{"compound": "ordered W0.5Mo0.5N", "space_group": "P3m1, #156", "method": "PBEsol", "DOS near E_F (about ±0.2 eV) [states/eV per atom]": 0.644}
{"compound": "TiAs", "space_group": "Fm-3m", "method": "LDA", "DOS near E_F (about ±0.2 eV) [states/eV per atom]": 0.804, "avg. Fermi velocity v_F [10⁵ m/s]": 4.235}
{"compound": "Si3C", "space_group": "P-4m2, #115", "method": "PBEsol", "DOS near E_F (about ±0.2 eV) [states/eV per atom]": 0.152, "avg. Fermi velocity v_F [10⁵ m/s]": 4.059}
{"compound": "Cu", "method": "r2SCAN", "DOS near E_F (about ±0.2 eV) [states/eV per atom]": 0.286, "avg. Fermi velocity v_F [10⁵ m/s]": 11.39, "G_Hill [GPa]": 57.44, "VRH Young's modulus [GPa]": 154.2, "elastic stiffness constant C11 [GPa]": 200.8, "elastic stiffness constant C12 [GPa]": 143.7, "observed": "shear modulus = 46 GPa (99.90% pure), Young's modulus = 124 GPa (fcc), C11 = 168.4 GPa (single crystal, 300 K), C12 = 119.9 GPa (single crystal, 298 K)"}
{"compound": "MnNbAs2", "space_group": "P-3m1", "system": "+2% biaxial strain in the (0001) plane", "method": "PW91", "DOS near E_F (about ±0.2 eV) [states/eV per atom]": 0.721, "avg. Fermi velocity v_F [10⁵ m/s]": 3.024, "degree of spin polarisation around E_F [%]": -26.75, "maximum site-projected spin moment [μ_B]": 2.370}
{"compound": "YReRu2Si2", "space_group": "Cmmm, #65", "system": "-2% uniaxial strain along [100]", "method": "PBE", "remark": "doubtful", "DOS near E_F (about ±0.2 eV) [states/eV per atom]": 0.856}
{"compound": "cubic BaMoO3", "system": "-2% biaxial strain in the (110) plane", "method": "PBEsol", "remark": "doubtful: the k-mesh, or the interpolation on it, may be too coarse", "DOS near E_F (about ±0.2 eV) [states/eV per atom]": 0.362}
{"compound": "WReS4", "space_group": "P-6m2, #187", "method": "PBEsol", "DOS near E_F (about ±0.2 eV) [states/eV per atom]": 0.609, "maximum site-projected spin moment [μ_B]": 0.000}